Simulation summary

(NH4)4P2O7 in C2/c was studied in r2SCAN+rVV10, where its calculated VBM–CBM gap equals 5.24 eV.

Within HSE06 hybrid DFT, AgPt(SO4)2 in C2/m is found to have a calculated VBM–CBM gap of 2.45 eV.

Within HSE06 hybrid DFT, WMo2Se2S4 in P3m1 is found to have a calculated VBM–CBM gap of 0.98 eV.

Within r2SCAN meta-GGA, SrRh3Si2 in Imma is found to have a calculated VBM–CBM gap of 0.00 eV.

Within r2SCAN meta-GGA, NaCe2(PO4)3 in Cc is found to have a calculated VBM–CBM gap of 1.32 eV.

Cs5UO6 in C2/m was studied in HSE06 hybrid DFT, where its calculated VBM–CBM gap equals 0.80 eV.

Within r2SCAN+rVV10, C14H6CoKN2O8 in I41/a is found to have a calculated VBM–CBM gap of 2.69 eV.

Ba2Ag3In5 in Ibam was studied in r2SCAN meta-GGA, where its calculated VBM–CBM gap equals 0.00 eV.

Within HSE06 hybrid DFT, Sr2YNbO6 (strontium yttrium niobate) in P21/c is found to have a calculated VBM–CBM gap of 4.89 eV. When Sr2YNbO6 (P21/c) is measured, the band gap is 3.9 eV (powder, diffuse reflectance).

Sr3BiAs in Pmmn was studied in HSE06 hybrid DFT, where its calculated VBM–CBM gap equals 1.19 eV.

NiRh2Pd in P4/mmm was studied in HSE06 hybrid DFT, where its calculated VBM–CBM gap equals 0.00 eV.

Ag2ZnGeTe4 in I-4 was studied in HSE06 hybrid DFT, where its calculated VBM–CBM gap equals 0.90 eV.

La2Al2GeS8 in Cmc21 was studied in HSE06 hybrid DFT, where its calculated VBM–CBM gap equals 2.81 eV.

Sc3Cu3Ge2Si in P-62m was studied in HSE06 hybrid DFT, where its calculated VBM–CBM gap equals 0.00 eV.

PbCu3V2O8Cl2 in Ibam was studied in HSE06 hybrid DFT, where its calculated VBM–CBM gap equals 2.76 eV.

Tl2SrMgF6 in C2/m was studied in HSE06 hybrid DFT, where its calculated VBM–CBM gap equals 5.44 eV.

Hg2TcF6 in P-1 was studied in HSE06 hybrid DFT, where its calculated VBM–CBM gap equals 2.90 eV.

RhPt2Au in P4/mmm was studied in HSE06 hybrid DFT, where its calculated VBM–CBM gap equals 0.00 eV.

Within HSE06 hybrid DFT, Rb3La2PaSe6 in C2/m is found to have a calculated VBM–CBM gap of 0.00 eV.

Within HSE06 hybrid DFT, C5H22B11NSn in P-1 is found to have a calculated VBM–CBM gap of 4.52 eV.

AgSbSe2 (silver antimony diselenide) in I41/amd was studied in HSE06 hybrid DFT, where its calculated VBM–CBM gap equals 0.00 eV. In the lab, AgSbSe2 (Fm-3m) shows a band gap of 0.58 eV (298 K).

Ba7Sb4O in C2/m was studied in r2SCAN+rVV10, where its calculated VBM–CBM gap equals 1.21 eV.

Sr2VMoO6 in P2/m was studied in r2SCAN+U, where its calculated VBM–CBM gap equals 0.68 eV.

ZnVP2O7 in P-1 was studied in HSE06 hybrid DFT, where its calculated VBM–CBM gap equals 3.18 eV.

Within HSE06 hybrid DFT, AcPa2O6 in P-3m1 is found to have a calculated VBM–CBM gap of 0.00 eV.

C6H6LiNO4 in P21/c was studied in HSE06 hybrid DFT, where its calculated VBM–CBM gap equals 3.82 eV.

Cs4SrNp3O12 in Im-3m was studied in HSE06 hybrid DFT, where its calculated VBM–CBM gap equals 3.27 eV.

Within HSE06 hybrid DFT, ordered In0.5Al0.5Se in C2/c is found to have a calculated VBM–CBM gap of 0.57 eV.

K2NaTlBr6 in P21/c was studied in r2SCAN+rVV10, where its calculated VBM–CBM gap equals 2.00 eV.

Within HSE06 hybrid DFT, NaZn2GaSe4 in I-42m is found to have a calculated VBM–CBM gap of 2.43 eV.

NaInSe2 in R-3m was studied in HSE06 hybrid DFT, where its calculated VBM–CBM gap equals 1.84 eV.

Within HSE06 hybrid DFT, Na2ScTiS4 in P2/m is found to have a calculated VBM–CBM gap of 1.73 eV.